## PtZnGa (Pnma, no. 62)
MS2 results
volume: 14.8 Å³/atom

## InGa15As12P4 (R3m, no. 160)
r2SCANh results
volume: 22.3 Å³/atom

## Cu2CdSiTe2S2 (C2, no. 5)
r2SCAN+rVV10 results
volume: 22.9 Å³/atom

## Hf2TiN3 (I4/mmm, no. 139)
r²SCAN results
volume: 11.0 Å³/atom

## TaFeP (Pnma, no. 62)
r²SCAN results
volume: 12.4 Å³/atom

## Hf4In5Al (P4/m, no. 83)
r2SCAN+rVV10 results
volume: 20.7 Å³/atom

## ScZr2Sb (Cmcm)
r²SCAN results
volume: 23.5 Å³/atom

## MnFe14Si (Pm-3m, no. 221)
r²SCAN results
volume: 11.9 Å³/atom

## Ta2Cu (P4/nmm)
r²SCAN results
volume: 16.0 Å³/atom

## La11Au12ZnBi16 (P1)
HSEsol results
volume: 26.8 Å³/atom

## K2AgVS4 (Fddd)
r²SCAN results
volume: 26.4 Å³/atom
experiment: volume = 26.18 Å³/atom (diffraction)

## Al72AsO72N23 (P3m1, no. 156)
r²SCAN results
volume: 9.2 Å³/atom

## CaW15Rh48 (Fmm2, no. 42)
r²SCAN results
volume: 14.1 Å³/atom

## La2SiO4Se (Pbcm)
r²SCAN results
volume: 16.2 Å³/atom

## TcGaSi (P4/nmm, no. 129)
r²SCAN results
volume: 13.5 Å³/atom

## Mg2GaSbN4 (Pmn21)
r²SCAN results
volume: 12.8 Å³/atom

## CdZnSe2 (P-4m2)
r2SCAN+rVV10 results
volume: 25.3 Å³/atom

## MgGeTeO6 (P-31c, no. 163)
HSE results
volume: 10.8 Å³/atom

## YTi2Ir2 (I4/mmm, no. 139)
r²SCAN results
volume: 19.2 Å³/atom

## Sc4Pt3Zn (R-3m, no. 166)
r²SCAN results
volume: 17.9 Å³/atom

## MgCd2Te3 (Cc, no. 9)
r2SCAN+rVV10 results
volume: 34.2 Å³/atom

## Pt39Ag26F (R3), no spin
r²SCAN results
volume: 15.9 Å³/atom

## ZrTe (P4/nmm, no. 129)
r2SCAN+D4 results
volume: 25.7 Å³/atom
experiment: ZrTe (P-6m2): volume = 23.68 Å³/atom (diffraction)

## In3Te4 (P-3m1)
r2SCAN+rVV10 results
volume: 35.5 Å³/atom